When α-gallium orthophosphate (P3121, trigonal) ((0001)-plane biaxial strain: +0.75%) is calculated with SevenNet-0+D3(BJ) (machine-learned potential), the volume is 13 Å³/atom. Measurements on unstrained GaPO4 (P3121) find a volume of 12.74 Å³/atom (293 K, diffraction).
We ran PBEsol on B1 Ba1 F2 In1 O3 (P-62c, hexagonal) and found that its volume is 13 Å³/atom.
We ran PET-OMat-S (machine-learned potential) on Co1 O4 Si1 Zn1 (Imma, orthorhombic) ((100)-plane biaxial strain: -1%) and found that its volume is 10 Å³/atom.
We ran GFN1-xTB (tight binding) on Al3PAs2 (P3m1) and found that its volume is 22 Å³/atom.
We ran r2SCAN on tetragonal zirconium trialuminide ((001)-plane biaxial strain: -2%) and found that its volume is 17 Å³/atom. Measurements on unstrained ZrAl3 (I4/mmm) find a volume of 17.34 Å³/atom (diffraction).
When Ce1 Ga6 Pd1 (P4/mmm, tetragonal) ((100)-plane biaxial strain: -1%) is calculated with PBEsol, the volume is 18 Å³/atom.
When Ga3 In3 S2 Se4 (Cm, monoclinic) ((001)-plane biaxial strain: -1.5%) is calculated with PBE+D3(BJ), the volume is 25 Å³/atom.
When Co1 F6 Hf3 O4 (Fm-3m, cubic) is calculated with PBE+U, the volume is 11 Å³/atom.
We ran PBE+D3(BJ) on ordered In0.75Ga0.25Se (P3m1, trigonal) and found that its volume is 28 Å³/atom.
We ran PBE on ordered Sn1.5Ge0.5C (P3m1, trigonal) and found that its volume is 20 Å³/atom.
When orthorhombic perovskite SZO (Pnma, orthorhombic) (-0.75% axial strain in the [010] direction) is calculated with PBEsol, the volume is 14 Å³/atom. In experiments on unstrained SrZrO3 (Pnma), the volume is 13.79 Å³/atom (diffraction).
We ran optB88-vdW on ordered W0.5Mo0.5S2 (P-6m2, hexagonal) and found that its volume is 18 Å³/atom.